We ran PBE on Co5PdNi4 (P3m1) and found that its net moment is 1.14 μB/atom. We ran PBE+D3(BJ) on TiSeTe (P-6m2) (lattice parameters set to MoSeTe values) and found that its density of states within about 0.2 eV of the Fermi level is 0.742 states/eV per atom. We ran HSE06 on H4MnO2Br2 (C2/m) (uniaxially strained by +3% along [010]) (remark: not the ground state) and found that its calculated band gap is 4.46 eV. We ran r2SCAN on SrCd2Ge2 (I4/mmm) (lattice parameters set to SrZn2Ge2 values) and found that its mean distance to the nearest neighbour is 2.655 Å and its mean distance from the Cd site to its 4 nearest neighbours is 2.637 Å. We ran PET-MAD-S 1.6 (machine-learned potential) on In2GaAlS6 (P-6m2) (pressure: 1 GPa) and found that its volume is 20.7 Å³/atom. We ran PBE on Ba2ZrNbO6 (P4/mmm) (initially P4mm) and found that its density of states within about 0.2 eV of the Fermi level is 0.234 states/eV per atom and its energy relative to the P4/mmm structure is 0.00 meV/atom. We ran PET-OMat-S+D3(BJ) (machine-learned potential) on Ba2ZrTiO6 (P4/mmm) (uniaxially strained by -0.5% along [001]) and found that its energy relative to the unstrained cell is 0.284 meV/atom and its uniaxial stress, positive in tension is -1.319 GPa. We ran PBE on wurtzite InSb (P63mc) (remark: doubtful) and found that its elastic constant C44 is 15.52 GPa, its Poisson's ratio (Hill average) is 0.285, its Vickers hardness (empirical estimate) is 2.777 GPa, its longitudinal speed of sound in a polycrystal is 3.373 km/s, its transverse speed of sound in a polycrystal is 1.849 km/s and its elastic Debye temperature is 185.0 K. Experiment gives InSb (F-43m) a Poisson's ratio of 0.298 (isotropic average of measured elastic constants), a longitudinal speed of sound of 3.8 km/s, a transverse speed of sound of 1.91 km/s (293 K) and a Debye temperature of 200 K (calorimetric, limit at 0 K). Experiment gives InSb (zincblende, F-43m) a hardness of 230 kgf/mm², or 2.26 GPa. When HfNb3S8 (I-42m) is calculated with AM05 (remark: doubtful), the density of states within about 0.4 eV of the Fermi level is 0.741 states/eV per atom. When rhombohedral NaNbO3 (R3c) is calculated with PBEsol, the energy relative to the Pm-3m structure is -22.51 meV/atom. When CdHgSnSe4 (I-4) is calculated with PBEsol, the calculated band gap is 0.30 eV. When In4GaAlN6 (Cm) is calculated with GW (G0W0@PBE), the calculated smallest direct gap is 1.165 eV.